First-principles data

1. tantalum zirconium molybdenum sulfide (TaZrMoS6) (space group No. 156): rVV10 formation energy per atom -1.15 eV/atom
2. scandium zirconium nitride (ScZrN) (space group No. 187), +1.5% biaxial strain parallel to (11-20): HSE06 calculated band-gap energy 0.00 eV
3. Cd2ZnSTe2 (space group I-4m2): PET-OMAD-S+D3(BJ) (machine-learned potential) formation energy per atom -0.40 eV/atom
4. yttrium silicide (Y3Si2) (space group No. 127), cell parameters taken from Sc3Si2: HSE06 DOS near EF (about ±0.2 eV) 0.611 states/eV per atom
5. Ni-Au-Ag compound Ni3Au3Ag2 (space group No. 42): EAM (force field) atomic volume 15.0 Å³/atom
6. calcium palladium silicide (Ca2Pd2Si) (space group No. 71), cell parameters taken from La2Pd2Si: WC (remark: doubtful) DOS near EF (about ±0.2 eV) 0.547 states/eV per atom
7. molybdenum silicide (MoSi) (space group No. 198): r2SCAN DOS near EF (about ±0.2 eV) 0.627 states/eV per atom
8. ordered ZnS0.8Te0.2 (space group No. 44): r2SCAN atomic volume 21.2 Å³/atom
9. Zr-Cd compound Zr5Cd (space group No. 65): PBEsol calculated band-gap energy 0.00 eV
10. orthorhombic bismuth sulfide, (100)-plane biaxial strain: +1.5%, cell clamped out of plane: rVV10 lowest optical-branch frequency at the BZ center (negative for an imaginary mode) 11.19 1/cm
11. Co2FeAl (space group Fm-3m), -3.6% uniaxial strain along [001], other dimensions held: HSE06 DOS near EF (about ±0.2 eV) 0.176 states/eV per atom, spin polarization near the Fermi level 59.24 %, max. atomic spin moment ms 3.151 μ_B, E_strain 12.89 meV/atom, σ (uniaxial, tension positive) -11.31 GPa [expt.: CoFe0.5Al0.5 (Pm-3m): ordered moment = 2.68 μB (film, 10 nm, for Fe, 300 K, XMCD sum rules)]
12. TiIn (space group P4/mmm), on the lattice of MnIn: PBEsol+SOC DOS near EF (about ±0.2 eV) 0.724 states/eV per atom
13. LiHF (space group No. 12): PET-MAD-S 1.6 (machine-learned potential) atomic volume 8.9 Å³/atom
14. Sr-Cd-Al compound SrCdAl4 (space group No. 65): BEEF-vdW atomic volume 22.8 Å³/atom
15. PbSn3Te3Se (space group No. 38): r2SCAN formation energy per atom -0.35 eV/atom
16. PdAu2Sn4 (space group R-3m), +3% uniaxial strain along [0001]: optB88-vdW atomic volume 25.0 Å³/atom
17. MgZrAg (space group P4/nmm): r2SCAN atomic volume 20.4 Å³/atom
18. aluminum rhodium fluoride (AlRhF6) (space group No. 148): LDA (remark: doubtful: it includes the strain energy of another functional's geometry) formation energy referenced to the R-3c phases of RhF3 and AlF3 54.80 meV/atom
19. Ba-La-Au-Ga compound BaLaAuGa (space group No. 216): PBEsol (remark: without LO-TO splitting) ω_max(Γ) 115 1/cm
20. CsZnAs (space group C2/m): HSE06 calculated band-gap energy 1.70 eV
21. cesium beryllium phosphide (Cs4BeP2) (space group No. 166): r2SCAN+D3(BJ)-ATM static dielectric constant κ 8.8
22. ordered Na1.5Li0.5Se (space group No. 115): LDA formation energy per atom -1.09 eV/atom
23. MgHfO3 (space group R3c): WC atomic volume 11.4 Å³/atom
24. MnAu4 (space group C2/m): SevenNet-l3i5 (machine-learned potential) (remark: not the ground state) maximum phonon frequency at Γ (simulation cell) 151.4 1/cm